DFT results

WO2 [I41/amd]
functional: PET-MAD-S 1.6 (machine-learned potential)
cell volume per atom: 10.8 Å³ per atom
experiment: WO2 (P21/c): volume 11.09 Å³/atom (diffraction)

ordered CaS₀.₂₅Se₀.₇₅ [R3̄m]
functional: PET-MAD-S 1.6 (machine-learned potential)
cell volume per atom: 25.5 Å³ per atom

silicon ditelluride [I4/mcm]
functional: PBEsol+D3(BJ)
cell volume per atom: 32.1 Å³ per atom

CS2 [Pnma], at 0.5 GPa
functional: r2SCAN+D3(BJ)
cell volume per atom: 24.4 Å³ per atom

Sb3S4 [R-3m]
functional: rVV10
cell volume per atom: 25.5 Å³ per atom

U3O8 [Cmmm], +0.75% biaxial strain in the (010) plane
functional: MS1
cell volume per atom: 15.2 Å³ per atom
experiment: unstrained U3O8 (C222): volume 15.08 Å³/atom (diffraction)

MgCd₃Se₃Te [Pmm2], under biaxial strain of -1% in the (001) plane
functional: SOGGA
cell volume per atom: 22.6 Å³ per atom

MgCu₂SiS₂TeSe [Cm], Cm atomic arrangement with 67% mixed pairs
functional: DFT-r2SCAN
cell volume per atom: 21.4 Å³ per atom

CaMgFeGa₂ [P4/mmm]
functional: PET-OMat-S (machine-learned potential)
remark: not the ground state
cell volume per atom: 20.6 Å³ per atom

MgHf3Ir2NiIn2 [Amm2]
functional: SevenNet-0 (machine-learned potential)
remark: doubtful: it relaxed to a cell whose proportions differ from the given one's by over 8%
cell volume per atom: 18.4 Å³ per atom

TiNb [Pmm2]
functional: BEEF-vdW
cell volume per atom: 17.6 Å³ per atom

Fe₂In₃ [P3̄m1], under biaxial strain of +1% in the (0001) plane
functional: WC
cell volume per atom: 19.0 Å³ per atom

La₂FeScSe₆ [Fm3̄m], under 1 GPa
functional: CHGNet 0.3.0 (machine-learned potential)
cell volume per atom: 22.7 Å³ per atom

In₂B₂PAs₃ [Cm], under biaxial strain of +1.5% in the (010) plane
functional: DFT-r2SCAN
cell volume per atom: 20.1 Å³ per atom

W₂ReSSe₅ [Cm], under biaxial strain of -1.5% in the (001) plane
functional: r2SCAN+D3(BJ)
cell volume per atom: 19.6 Å³ per atom

ordered W₀.₇₅Mo₀.₂₅S₂ [Imm2], under biaxial strain of -2% in the (010) plane
functional: r2SCAN+D3(BJ)
cell volume per atom: 17.4 Å³ per atom

TaMnIrNi [Pmmm]
functional: DFT-PBEsol
cell volume per atom: 13.2 Å³ per atom

C₃₂H₃₄N₂O₂S₂ [P1̄], under 3 GPa
functional: r2SCAN+D3(BJ)
cell volume per atom: 7.7 Å³ per atom
experiment: C32H34N2O2S2 (P-1) at ambient pressure: volume 9.44 Å³/atom (173 K, diffraction)

Ti₅W₄ [I4/mmm]
functional: PET-OMAD-S (machine-learned potential)
cell volume per atom: 15.9 Å³ per atom

Mn4NiIr3 [I4/mmm]
functional: DFT-r2SCAN
cell volume per atom: 13.7 Å³ per atom

Rh₃Ni₃Ru₂Al₈ [P4/mmm], P4/mmm atomic arrangement with 83% mixed pairs
functional: DFT-r2SCAN
cell volume per atom: 12.7 Å³ per atom

BaRu2Ga5 [Immm]
functional: DFT-r2SCAN
cell volume per atom: 21.0 Å³ per atom

TiMo₃S₄Se₄ [P3m1]
functional: rVV10
cell volume per atom: 20.2 Å³ per atom

C₁₀H₁₀CuN₂S₈ [P1̄]
functional: rVV10
cell volume per atom: 12.9 Å³ per atom